DFT results

C6H6BrN (space group P21/m), at 3 gigapascals by HSE06+D3(BJ) → theoretical smallest valence-to-conduction band gap at the same k-point 4.744 eV
AlGa4Sb5 (space group Cm), +1.6% (11-20) biaxial strain, out-of-plane dimension fixed by r2SCAN meta-GGA → theoretical smallest valence-to-conduction band gap at the same k-point 0.248 eV [lab value: Al0.2Ga0.8Sb (alloy, F-43m): band gap 0.94 eV (300 K, cast ingot, p-type 8.6e17 to 2.8e18 cm-3, optical)]
Sr4Li4As3P (space group Pm) by HSE03 → theoretical smallest valence-to-conduction band gap at the same k-point 1.600 eV
HfZr2TiO8 (space group I4/mmm) by DFT-LDA → theoretical smallest valence-to-conduction band gap at the same k-point 1.618 eV
Al4Ga2AsSb5 (space group Pmm2) by HSE06 hybrid DFT → theoretical smallest valence-to-conduction band gap at the same k-point 1.330 eV
CaGe4O9 (space group C2), -0.5% biaxial strain in the (010) plane by HSE06 hybrid DFT → theoretical smallest valence-to-conduction band gap at the same k-point 5.168 eV
SeO2 (space group Fm-3m) by DD-r²SCANH → theoretical smallest valence-to-conduction band gap at the same k-point 1.974 eV
PbMg4SSe4 (space group R3m) by GW (G0W0 from PBEsol) → theoretical smallest valence-to-conduction band gap at the same k-point 2.659 eV
K5AuAs2 (space group R-3m) by GW (G0W0 from HSE06) → theoretical smallest valence-to-conduction band gap at the same k-point 2.131 eV
palmierite-type V2Ba3O8, [1-100] axis strained uniaxially by -1% by r2SCAN meta-GGA → theoretical smallest valence-to-conduction band gap at the same k-point 4.316 eV [lab value: unstrained V2Ba3O8 (R-3m): band gap 3.8 eV (powder, diffuse reflectance)]
K3SeO4F (space group I4/mcm), strained +1.5% in shear between [100] and [001] by r2SCAN meta-GGA → theoretical smallest valence-to-conduction band gap at the same k-point 4.950 eV
K3SiH7 (space group P4/mbm) by HSE06@PBE → theoretical smallest valence-to-conduction band gap at the same k-point 4.054 eV
In2O3 (space group Cmc21) by DD-PBE0 → theoretical smallest valence-to-conduction band gap at the same k-point 3.781 eV [lab value: In2O3 (cubic bixbyite, Ia-3): band gap 2.9 eV]
Ag3SO4F (space group P-43m), (001) in-plane biaxial strain of -2.4% by DFT (PBEsol) → theoretical smallest valence-to-conduction band gap at the same k-point 1.605 eV
Ag2Zn2AlGaSe6 (space group P1) by DD-RSH-CAM+SOC → theoretical smallest valence-to-conduction band gap at the same k-point 1.756 eV
InGaSTe (space group Ima2), at 1.5 GPa by HSE06 hybrid DFT → theoretical smallest valence-to-conduction band gap at the same k-point 0.700 eV
Sc2O3 (space group Pbca), (100) in-plane biaxial strain of +1.2% by DD-r²SCANH → theoretical smallest valence-to-conduction band gap at the same k-point 6.673 eV [lab value: unstrained Sc2O3 (cubic, Ia-3): band gap 6.0 eV]
HgSiCl6 (space group R-3) by HSE06 hybrid DFT → theoretical smallest valence-to-conduction band gap at the same k-point 2.962 eV
C4Cl3CoO4Si (space group R3), at 4.5 gigapascals by GLLB-SC → theoretical smallest valence-to-conduction band gap at the same k-point 5.909 eV
InSc3La4O12 (space group P-1), keeping the La4InGa3O12 lattice by r²SCANh → theoretical smallest valence-to-conduction band gap at the same k-point 5.977 eV
SiBi4Se7 (space group P-3m1) by HSE06 hybrid DFT → theoretical smallest valence-to-conduction band gap at the same k-point 0.787 eV
In2AgF7 (space group R-3m) by HSE06 hybrid DFT → theoretical smallest valence-to-conduction band gap at the same k-point 2.612 eV
Si3Ge5 (space group R3m), +3% (0001) biaxial strain, out-of-plane dimension fixed by GFN1-xTB (tight binding) → theoretical smallest valence-to-conduction band gap at the same k-point 0.250 eV
ScNaS2 (space group R-3m), [11-20] axis strained uniaxially by +1.5% by GW (G0W0 from HSE06) → theoretical smallest valence-to-conduction band gap at the same k-point 4.687 eV